With PBE+U, we obtain for Na3SbFe2O6 in C2/m a volume of 11.9 Å³ per atom. Experiment gives Na3SbFe2O6 (C2/m) a volume of 11.28 Å³/atom (298 K, diffraction).
With r2SCANh+D4, we obtain for PaCl4 in I41/amd a largest spin moment on one atom of 0.918 μB.
Calculations on CsLiH4SO5 in Cm (-3% (001) biaxial strain) with PBE yield a longest distance from Li to its first shell of neighbours of 1.976 Å and a strain normal to the (001) plane of 3.087 %.
With PET-MAD-S 1.6 (machine-learned potential), we obtain for Hf2Zr2C3As in R-3m a lowest optical phonon at the zone centre (negative if imaginary) of 79.55 cm⁻¹.
With PBE, we obtain for Sn2GeSiO8 in Cmm2 (+1.5% (010) biaxial strain) a calculated smallest direct gap of 0.888 eV.
Calculations on SnSi4C5 in I-4 with HSE06@PBE yield a calculated band gap of 2.50 eV.
Calculations on Pb3HfZr2O9 in P3m1 with SevenNet-l3i5 (machine-learned potential) yield a lowest optical phonon at the zone centre (negative if imaginary) of 30.07 cm⁻¹.
Calculations on AgInTe2 in I-42d with HSE06 yield a calculated smallest direct gap of 0.521 eV. Measurements on it find a smallest direct gap of 1.12 eV (300 K, absorption).
Calculations on LaSc2S4Br in P4/mmm with r²SCAN yield a shear modulus (Hill average) of 16.81 GPa, a Young's modulus (Hill average) of 45.91 GPa, an elastic constant C11 of 92.87 GPa, an elastic constant C12 of 60.28 GPa and an elastic constant C13 of 34.41 GPa.
With PBEsol, we obtain for Zn3TeO6 in R3 an electron effective mass of 0.22 electron masses.
With PET-MAD-S 1.6 (machine-learned potential), we obtain for GeSi7 in P-4m2 (-3% (001) biaxial strain) (remark: without LO-TO splitting) a highest zone-center phonon of 527 cm⁻¹.
With PBE, we obtain for CdZn3O4 in Amm2 (+4.5% biaxial strain in the (001) plane) a calculated smallest direct gap of 0.169 eV. Experiment gives CdZn3O4 (alloy, P63mc) a band gap of 2.46 eV (film, near-band-edge luminescence).